DFT results

1. TiSe2S (P21/m, monoclinic): r2SCAN+rVV10 G 21 GPa, elastic modulus (E) 53 GPa
2. AlTaO4 (Pbcn): r2SCAN meta-GGA G 143 GPa, elastic modulus (E) 363 GPa
3. Ca4MgPdSi2 (I4/mcm, tetragonal): r2SCAN meta-GGA G 30 GPa, elastic modulus (E) 75 GPa
4. Mg2Sb2O7 (Fd-3m, cubic): r2SCAN meta-GGA G 104 GPa, elastic modulus (E) 257 GPa
5. Mg4MnV3(PO4)4(OH)F3 (P1, triclinic): r2SCAN+U G 39 GPa, elastic modulus (E) 101 GPa
6. Ba4Zn3Fe2Si3O16 (P21): r2SCAN meta-GGA G 33 GPa, elastic modulus (E) 85 GPa
7. Li4CaSeI4 (I4/mmm, tetragonal): r2SCAN meta-GGA G 14 GPa, elastic modulus (E) 33 GPa
8. W26S53 (P1, triclinic): r2SCAN+D4 G 31 GPa, elastic modulus (E) 77 GPa
9. Ni2ZrRuCl12 (P2/c, monoclinic): r2SCAN+U+rVV10 G 11 GPa, elastic modulus (E) 28 GPa
10. Ti5Si4 (P41212, tetragonal): r2SCAN meta-GGA G 102 GPa, elastic modulus (E) 250 GPa; vs measured: Young's modulus 241 GPa (polycrystal, nanoindentation at 50 mN)
11. PbFe4TeO9 (Pmc21, orthorhombic): r2SCAN meta-GGA G 41 GPa, elastic modulus (E) 105 GPa
12. Cs4SrCdTe4 (I222, orthorhombic): r2SCAN+rVV10 G 4 GPa, elastic modulus (E) 12 GPa
13. Lu2ScFe2Si3 (Cmcm, orthorhombic): r2SCAN meta-GGA G 75.2 GPa, elastic modulus (E) 182 GPa
14. Rb8Sr6Lu6SnTe7O42 (R-3, rhombohedral): r2SCAN meta-GGA G 93 GPa, elastic modulus (E) 230 GPa
15. CsRbCu4F12 (Pmn21, orthorhombic): r2SCAN+rVV10 G 29 GPa, elastic modulus (E) 70 GPa
16. Ag4WO5 (P4212, tetragonal): r2SCAN meta-GGA G 24 GPa, elastic modulus (E) 64 GPa
17. In2Te5(I) (Cc): r2SCAN+rVV10 G 10 GPa, elastic modulus (E) 27 GPa
18. MgNi2Bi4 (Cmcm, orthorhombic): r2SCAN+rVV10 G 20 GPa, elastic modulus (E) 52 GPa
19. LiRh2Ga (Fm-3m, cubic): DFT (PBEsol) G 74 GPa, elastic modulus (E) 193 GPa
20. Mn3Co (P4/mmm): r2SCAN meta-GGA G 72 GPa, elastic modulus (E) 176 GPa
21. Ni5Mn4Al6Ge3O24 (Cm, monoclinic): r2SCAN meta-GGA G 78 GPa, elastic modulus (E) 206 GPa
22. Rb3OI (Pm-3m, cubic): r2SCAN meta-GGA G 12 GPa, elastic modulus (E) 30 GPa
23. WFeSi (Pnma, orthorhombic): r2SCAN meta-GGA G 105 GPa, elastic modulus (E) 274 GPa
24. CeMnFeB6 (Pbam, orthorhombic): r2SCAN meta-GGA G 162.3 GPa, elastic modulus (E) 377 GPa
25. Nb4CrC4 (I4/m, tetragonal): r2SCAN meta-GGA G 148 GPa, elastic modulus (E) 359 GPa
26. CuMgO2 (C2/m, monoclinic): r2SCAN+U G 84 GPa, elastic modulus (E) 213 GPa
27. YPt6In2 (R3m, rhombohedral): r2SCAN meta-GGA G 42.5 GPa, elastic modulus (E) 116 GPa
28. Ta2Mo2C3 (R-3m): r2SCAN meta-GGA G 160.7 GPa, elastic modulus (E) 409 GPa
29. Mn2Co4SiAs (I41/amd, tetragonal): r2SCAN meta-GGA G 107 GPa, elastic modulus (E) 276 GPa
30. Mo3Mn2C (P21, monoclinic): r2SCAN meta-GGA G 65 GPa, elastic modulus (E) 165 GPa
31. RuNbO4 (I41md, tetragonal): DFT (PBEsol) G 103 GPa, elastic modulus (E) 272 GPa
32. ScTcO4 (I41md): r2SCAN meta-GGA G 85 GPa, elastic modulus (E) 225 GPa